rhombohedral Al$_5$P$_3$As$_2$ (space group R3m, no. 160), -2.4% (0001) biaxial strain by DFT-r2SCAN → lowest zone-center optical phonon frequency (negative if imaginary) 58.67 1/cm, orientation-averaged phonon thermal conductivity at 300 K 55.51 W m⁻¹ K⁻¹, κ$_L$ (⊥ c, 300 K) 65.58 W m⁻¹ K⁻¹, average lattice thermal conductivity of the isotopically pure crystal at 300 K 55.51 W m⁻¹ K⁻¹
monoclinic Nb$_2$MgO$_6$ (space group C2/m, no. 12), cell parameters taken from MgV$_2$O$_6$ by MS0 → calculated band gap 4.4 eV [expt.: unstrained Nb2MgO6 (Pbcn): optical gap = 4.2 eV (single crystal, 15 K, optical absorption edge)]
tetragonal GaPt$_2$Mn (space group P4/mmm, no. 123) by r2SCAN+rVV10 (remark: not the ground state) → net spin moment 1.1 μ_B/atom
NbO-type WN, (001) biaxial strain, ε$_∥$ = +2%, ε$_⊥$ = 0 by MACE-MPA-0 (machine-learned potential) → strain energy 18.77 meV/atom, average of the two in-plane principal stresses (tension taken as positive) 12.20 GPa
orthorhombic PtCoMoTa (space group Pmmm, no. 47) by DFT (LDA) → ΔH$_f$ -0.3 eV/atom
tetragonal Sn$_4$S$_5$ (space group I4/m, no. 87) by DFT-r2SCAN → volume 24 Å3/atom
tetragonal InCd$_2$AgS$_4$ (space group I-42m, no. 121), 6 GPa by SevenNet-l3i5+D3(BJ) (machine-learned potential) (remark: without LO-TO splitting) → highest-frequency Γ mode without LO–TO splitting 341 1/cm
Sn3PtS6Se2 (space group P3m1), +1.2% uniaxial strain along [11-20] by PET-OMat-S+D3(BJ) (machine-learned potential) → volume 22 Å3/atom
orthorhombic Al$_3$Ir$_3$ZrHf$_2$Mg$_3$ (space group Imm2, no. 44) by DFT-HSE06 → calculated band gap 1.5 eV
rhombohedral Be$_3$Ba$_3$AsP$_2$H$_3$ (space group R3, no. 146) by DFT-r2SCAN → static dielectric constant ε$_0$ 14
monoclinic MoCr$_2$Li$_3$O$_6$ (space group C2/m, no. 12) by PET-OMat-S (machine-learned potential) → highest Γ-point phonon frequency of the simulation cell 588.7 1/cm
tetragonal Ga$_6$AuLa (space group P4/mmm, no. 123), -2% (100) biaxial strain by DFT-r2SCAN → N(E) within ~0.2 eV of E$_F$ 0.236 states/eV per atom, average of the two in-plane principal stresses (tension taken as positive) -2.945 GPa